First-principles data

orthorhombic Al$_3$Pt$_4$Sr$_2$Si [C222, #21] by hybrid DFT (HSE06) => density of states within about 0.4 eV of the Fermi level 0.411 states/eV per atom
triclinic Ti$_3$SeO$_8$ [P1, #1], nitrogen substituting for oxygen (N$_\text{O}$) (site 3 of 8), 1 out of 24 by r2SCAN+D3(BJ) => theoretical widest gap near the Fermi level 1.200 eV, theoretical gap between filled and empty levels 1.200 eV
orthorhombic SnSr$_2$O$_4$ [Cmce, #64], gallium substituting for tin (Ga$_\text{Sn}$), 1 out of 4 by hybrid DFT (HSE06) => theoretical widest gap near the Fermi level 3.906 eV, theoretical gap between filled and empty levels 0.563 eV, net spin moment of the cell 1 μB, largest spin moment on one atom 0.324 μB; vs experimental value: undoped SnSr2O4 (Cmce): optical gap = 4.6 eV (roughly, at an unstated temperature, by optical absorption)
rhombohedral Al$_7$Ag$_2$La$_3$ [R$\bar{3}$m, #166], lead substituting for silver (Pb$_\text{Ag}$), 1 out of 8 by r2SCAN+rVV10 => density of states within about 0.4 eV of the Fermi level 0.359 states/eV per atom
trigonal ordered Ba$_{0.25}$Ca$_{0.75}$Al$_2$ [P3m1, #156], neutral calcium-on-aluminum antisite defect (Ca$_\text{Al}$) (site 2 of 4), supercell size: 36 atoms by hybrid DFT (HSE06) => density of states within about 0.4 eV of the Fermi level 0.403 states/eV per atom
orthorhombic Sn$_2$AuNiLa [Cmme, #67], bismuth substituting for tin (Bi$_\text{Sn}$) (5-fold site), 1 out of 12 by DFT (r2SCAN) => substitution energy 0.4 eV
tetragonal Al$_3$CoRhIr (110) [P4mm, #99], 8.3 Å thick by DFT (PBEsol) => surface energy 2.3 J/m²
orthorhombic InRh$_3$ (100) [Pmmn, #59], 9.0 Å thick by hybrid DFT (HSE06) => work function 4.6 eV
Ru4RhAl5 [P4/mmm], (101) surface, 8.7 Å film by PET-OMAD-S (machine-learned potential) => surface energy 2.6 J/m²
rhombohedral PrBa$_2$SbO$_6$ [R$\bar{3}$, #148], neutral vacancy on the praseodymium sublattice (V$_\text{Pr}$), supercell size: 40 atoms by PBEsol+U => net spin moment of the cell 3 μB, largest spin moment on one atom 1.078 μB
tetragonal Ga$_2$NiCo$_2$IrFe$_2$ [P$\bar{4}$m2, #115], neutral vacancy on the iridium sublattice (V$_\text{Ir}$), supercell size: 32 atoms by vdW-DF-C09 => density of states within about 0.4 eV of the Fermi level 0.733 states/eV per atom, spin polarisation near the Fermi level -35.96 %, net spin moment of the cell 32.36 μB, largest spin moment on one atom 2.688 μB
orthorhombic PbNa$_2$I$_4$ [Cmmm, #65] by HSE12s => theoretical widest gap near the Fermi level 3.539 eV, theoretical gap between filled and empty levels 3.539 eV
orthorhombic ZnO (001) [Pnma, #62], 10.4 Å thick by hybrid DFT (HSE06) => mean distance to the nearest neighbour 1.892 Å, distance between the film's outermost nuclei 7.865 Å, shortest distance between two atoms 1.864 Å
Ca2ZrO4 [Pbam] by r2SCAN+D3(BJ)-ATM => formation energy -3.5 eV per atom
NiAgCu2 [I4/mmm] by PET-OMat-S (machine-learned potential) => volume 13 Å³ per atom
InGa3N2As2 [R3m], (11-20) surface, 3.6 Å film by DFT (LDA) => electron affinity 3.9 eV
KN3 [R-3m] by SCAN+rVV10 => electron effective mass 1.01 electron masses
monoclinic Sb$_3$AsTe$_3$ [C2/m, #12] by DFT (LDA) => density of states within about 0.4 eV of the Fermi level 0.182 states/eV per atom
CsRbSrSn2S4 [Cm] by DFT (PBEsol) => electron effective mass 0.40 electron masses
Ca6LaTe8 [I4/mmm] by TASK => density of states within about 0.4 eV of the Fermi level 0.399 states/eV per atom
orthorhombic AlMn$_5$ (100) [Cmmm, #65], 3.9 Å thick by DFT (PBEsol) (remark: doubtful) => mean distance to the nearest neighbour 2.335 Å, distance between the film's outermost nuclei 2.413 Å, shortest distance between two atoms 2.211 Å
TaAsO5 [P4/n], (100) surface, 10.0 Å film by OFR2 (remark: doubtful: it includes the strain energy of another functional's geometry) => surface energy 1.3 J/m²
ilmenite-type MgGeO3 [R-3] by BLYP => theoretical widest gap near the Fermi level 4.018 eV, theoretical gap between filled and empty levels 4.018 eV; vs experimental value: MgGeO3 (Pbca): optical gap = 5.68 eV (polycrystal, 295 K, diffuse reflectance)
ilmenite-type TiNiO$_3$, copper substituting for nickel (Cu$_\text{Ni}$), doped with 12.5% copper by DFT (r2SCAN) (remark: not the ground state; doubtful) => net spin moment of the cell 13 μB, largest spin moment on one atom 1.657 μB